| formula | symmetry | system | measured | method | remark | result |
|---|---|---|---|---|---|---|
| ordered Ge$_{0.1}$Si$_{0.9}$ | Cm | neutral Ge-on-Si antisite (site 2 of 9), 30-atom host supercell | - | r²SCAN | - | average nearest-neighbor outward relaxation at the defect site 0.034 Å; largest host-atom relaxation distance 0.034 Å |
| NbSiC$_{2}$ | P6$_{3}$mc | neutral Si vacancy, relative to the pure elements, supercell of 32 atoms | - | GGA-PBEsol | - | energy of formation 4.56 eV |
| beta-cobalt metal | - | - | Co (cubic close-packed (fcc), nanocrystalline, Fm-3m): ordered moment = 1.8 μB (film, 21.6 nm, for Co, 300 K, SQUID magnetometry) | PW91 | - | average DOS within approximately ±0.4 eV of the Fermi level 1.223 states/eV per atom; spin polarisation in the vicinity of the Fermi level -54.79 %; largest single-site spin moment (m$_{max}$) 1.558 μ_B |
| PtNi3Si4 | Pmc21 | neutral Pt interstitial, 32-atom cell, from the pure elements | - | r²SCAN | doubtful: it includes the strain energy of another functional's geometry | energy of formation 0.04 eV |
| 2H-niobium disulphide | P6$_{3}$/mmc | free-standing 2D crystal, 4 monolayers | bulk NbS2 (2H, P63/mmc): band gap = 0 eV (a metal, no gap) | LDA | - | calculated band gap E$_{g}$ 0.00 eV |
| ordered InP$_{0.125}$Sb$_{0.875}$ | P1 | neutral interstitial P, relative to the pure elements, supercell of 32 atoms | - | PET-OMat-S (machine-learned potential) | - | energy of formation 1.63 eV |
| ordered W$_{0.2}$Mo$_{0.8}$ | Fmmm | (010) surface plane, d$_{slab}$ = 4.4 Å | - | LDA | - | mean NN distance 2.536 Å; film thickness (nucleus to nucleus) 2.086 Å; min. internuclear distance 2.482 Å |
| calcium dichloride | Fm$\bar{3}$m | (111) surface plane, d$_{slab}$ = 15.3 Å | - | PW91 | - | ionisation energy 7.39 eV |
| CrIrCoPb | F$\bar{4}$3m | (110) surface plane, d$_{slab}$ = 4.5 Å | - | GGA-PBE | doubtful | calculated band gap E$_{g}$ 0.00 eV |
| Al$_{3}$Ta$_{3}$N$_{8}$ | Pm | neutral Al vacancy (site 3 of 3), 42-atom host supercell | - | r²SCAN | - | calculated E$_{gap}$ (HOMO-LUMO) 0.326 eV |
| MgCd$_{2}$ZnS$_{4}$ | P3m1 | B atom occupying a Zn lattice site, 1 out of 4 | - | r²SCAN | - | average distance from the dopant site to its 4 nearest neighbors 1.971 Å; change in average atomic volume 1.628 % |
| ZrCuSi$_{2}$ | P4/nmm | Ge atom occupying a Si lattice site (8-fold site), 1 out of 16 | - | SevenNet-0 (machine-learned potential) | - | substitution energy E$_{sub}$ -0.01 eV |
| B1 zirconium mononitride | - | Hf atom occupying a Zr lattice site, 1 out of 16 | - | GGA-PBEsol | - | cell parameter a 4.550 Å; average distance from the dopant site to its 6 nearest neighbors 2.243 Å; change in average atomic volume -0.181 % |
| aluminium hydride | R$\bar{3}$c | (11$\bar{2}$0) surface plane, d$_{slab}$ = 6.7 Å | bulk AlH3 (R-3c): optical gap = 3.72 eV (powder, UV-vis diffuse reflectance absorption edge) | PBE0@PBE | - | calculated band gap E$_{g}$ 4.04 eV |
| PbZnS$_{2}$ | R3m | (11$\bar{2}$0) surface plane, d$_{slab}$ = 7.8 Å | - | HSE06@PBE | - | electron affinity χ 3.23 eV |
| InTe | P-6m2 | sheet, 1 layer | - | LDA | - | electron affinity χ 3.81 eV |
| L10 CoPt | - | (101) surface plane, d$_{slab}$ = 8.7 Å | bulk CoPt (phase not stated): band gap = 0 eV (metallic, no gap) | GGA-PBE | - | calculated band gap E$_{g}$ 0.00 eV |
| PbSrNb$_{2}$O$_{6}$ | Cmmm | N atom occupying an O lattice site (2-fold site), 1 out of 18 | - | r²SCAN | - | cell parameter a 5.719 Å; length of lattice vector b 5.710 Å; c-axis length 8.126 Å; average distance from the dopant site to its 2 nearest neighbors 2.037 Å; change in average atomic volume -0.001 % |
| wurtzite cuprous chloride | P6$_{3}$mc | (11$\bar{2}$0) surface plane, d$_{slab}$ = 5.6 Å | bulk CuCl (F-43m): band gap = 3.5 eV (direct, approximate) | LDA | - | calculated direct band gap 2.013 eV |
| beta-gallium(II) selenide | P6$_{3}$/mmc | free-standing 2D crystal, 1 layer thick | - | PBE+D3(BJ) | - | E$_{form}$ -0.50 eV/atom |
| LiCo$_{3}$Fe$_{3}$Ge$_{4}$ | R3m | - | - | GGA-PBE | - | magnetic moment per atom 0.54 μ_B/atom |
| BaNi$_{2}$As$_{2}$ | C2/m | (001) surface plane, d$_{slab}$ = 3.9 Å | - | GGA-PBEsol | - | mean NN distance 2.432 Å; film thickness (nucleus to nucleus) 2.837 Å; min. internuclear distance 2.267 Å |
| PdNiInSb | Pmn2$_{1}$ | (100) surface plane, d$_{slab}$ = 7.3 Å | - | optB88-vdW | - | average DOS within approximately ±0.2 eV of the Fermi level 0.444 states/eV per atom |
| alpha-AuSe | C2/m | - | volume = 23.11 Å³/atom (diffraction) | PBE+D3(BJ) | - | atomic volume 23.0 Å³ per atom |
| TaWN$_{2}$ | P$\bar{6}$m2 | C atom occupying a N lattice site, 1 out of 18 | - | r²SCAN | - | substitution energy E$_{sub}$ -0.13 eV |
| MnP-type palladium monogermanide | Pnma | - | - | GGA-PBE | doubtful: it includes the strain energy of another functional's geometry | E$_{form}$ -0.41 eV/atom |
| BiSb$_{3}$Te$_{6}$ | - | neutral Te-on-Sb antisite (site 1 of 3) in a sheet, relative to the pure elements, supercell of 20 atoms | - | PET-OMat-S (machine-learned potential) | - | energy of formation 0.87 eV |
| silicon dioxide | Cc | (010) surface plane, d$_{slab}$ = 13.2 Å | SiO2 (amorphous): electron affinity = 0.9 eV (300 K, approximate) | LDA | - | electron affinity χ 5.21 eV |
| indium metal | - | (0001)-oriented film, thickness ~14 Å, Al replacing the outermost In atoms | - | LDA | - | electron work function 4.27 eV |
| Ga$_{5}$AlN$_{3}$P$_{3}$ | P3m1 | C atom occupying a N lattice site (next to 4 Ga), 1 out of 12 | - | PBE+D3(BJ) | doubtful: it includes the strain energy of another functional's geometry | substitution energy E$_{sub}$ 1.23 eV |
| alpha-molybdic oxide | Pnma | free-standing 2D crystal, 1 layer thick | MoO3 (Pnma): ionisation energy = 9.5 eV | r²SCAN | - | ionisation energy 8.86 eV |
| InSb$_{3}$SeTe$_{5}$ | Pm | - | - | SevenNet-0+D3(BJ) (machine-learned potential) | - | atomic volume 30.2 Å³ per atom |